First-principles data

We ran DFT (PBEsol) on B2 TiRu (Pm-3m) ((110) biaxial strain, ε∥ = +1.6%, ε⊥ = 0) (remark: without LO-TO splitting) and found that its highest zone-center phonon frequency is 217 cm⁻¹.

We ran DFT-LDA on a 2D form of boron nitride (BN) (uniaxial ε = -1.2% along the shortest lattice translation) and found that its electron affinity is 1.42 eV.

When hcp rhenium (pressure: 15 GPa) is calculated with EAM (force field), the volume is 14.2 Å³ per atom. Measurements on Re (P63/mmc) at ambient pressure find a volume of 14.71 Å³/atom (diffraction).

We ran PBE+D4 on GaBP2 (R3m) and found that its mean electron effective mass is 0.32 electron masses.

We ran DFT (PBE) on Ni2SeS (P-6m2) and found that its density of states within about 0.2 eV of the Fermi level is 0.686 states/eV per atom and its mean Fermi velocity is 3.429 10⁵ m/s.

We ran DFT (PBEsol) on L12 Pt3Sn (Pm-3m) and found that its volume is 16.1 Å³ per atom. Measurements on Pt3Sn (Pm-3m) find a volume of 16.00 Å³/atom (diffraction).

When Cd2SSe (P-4m2) ([100] axis strained by +2%, remaining dimensions unchanged) is calculated with DFT (PBE), the mean distance to the nearest neighbour is 2.622 Å, the shortest distance from Cd to its first shell of neighbours is 2.598 Å and the longest distance from Cd to its first shell of neighbours is 2.690 Å.

We ran MACE-MPA-0+D3(BJ) (machine-learned potential) on In4AlN5 (C2/m) (+1% biaxial strain in the (001) plane) and found that its volume is 12.0 Å³ per atom.

We ran DFT-LDA on half-Heusler yttrium palladium bismuthide and found that its longitudinal speed of sound in a polycrystal is 4.020 km/s, its transverse speed of sound in a polycrystal is 2.163 km/s and its elastic Debye temperature is 250.1 K.

When AuGaAlSb3 (Imm2) is calculated with DFT (PBEsol), the density is 6.351 g/cm³, the mean distance to the nearest neighbour is 2.648 Å, the lattice constant a is 4.283 Å, the lattice constant b is 4.289 Å, the lattice constant c is 18.76 Å and the mean distance from the Au site to its 4 nearest neighbours is 2.657 Å.

We ran GFN1-xTB (tight binding) on PbSi4C5 (R3m) and found that its computed smallest direct gap is 2.560 eV.

When lithium selenogallate (LiGaSe2) (I-42d) is calculated with DFT (PBEsol), the hole mass (harmonic mean over directions) is 0.413 m_e, the shear modulus (Hill average) is 16.99 GPa, the Young's modulus (Hill average) is 44.47 GPa, the elastic constant C11 is 54.18 GPa and the elastic constant C12 is 25.63 GPa.

When Ca2SiCO6 (R32) is calculated with DFT (PBE), the bulk modulus is 69 GPa.

We ran PBE+D3(BJ) on TiVCl6 (P-31m) (under uniaxial strain of +0.8% in the [0001] direction) and found that its mean transverse strain is -0.119 %.

We ran MACE-MPA-0 (machine-learned potential) on a 2D form of InSbSeTe2 (in the BiSbSeTe2 lattice) (remark: without LO-TO splitting) and found that its highest zone-center phonon frequency is 185 cm⁻¹.

When a 2D form of GeSb2Se4 is calculated with DFT-LDA (remark: doubtful), the work function is 5.85 eV.

We ran r2SCAN+D4 on MgZnO2 (P3m1) (-2% biaxial strain in the (10-10) plane) and found that its mean electron effective mass is 0.33 electron masses.

When MgPt (P2_13) ((001) in-plane biaxial strain of -1%) is calculated with SevenNet-l3i5 (machine-learned potential), the volume is 16.4 Å³ per atom.

When β-pyrochlore RbOs2O6 (under uniaxial strain of +3% in the [001] direction) is calculated with DFT (PBEsol), the density of states within about 0.4 eV of the Fermi level is 0.625 states/eV per atom, the energy relative to the unstrained cell is 6.817 meV/atom and the uniaxial stress, positive in tension is 5.253 GPa.

We ran DFT (PBEsol) on Pd3Ag3Sn2 (Pm) and found that its volume is 18.0 Å³ per atom.

When Ru2GeSi (P2_1) is calculated with HSE03, the computed band gap is 0.47 eV. Measurements on RuSi0.5Ge0.5 (alloy, P213) find a band gap of 0.2 eV (electrical transport).

When Si6GeC5 (P31m) ((0001) in-plane biaxial strain of -2%) is calculated with DFT (PBE), the strain normal to the (0001) plane is 0.448 %.

When PtNi3Cu2Al4 (P3m1) is calculated with DFT (PBE), the volume is 14.2 Å³ per atom.

We ran HSE06@PBE on a sheet of SnGeS2 (+0.75% uniaxial strain in its plane, at right angles to a shortest lattice vector) and found that its computed band gap is 1.45 eV.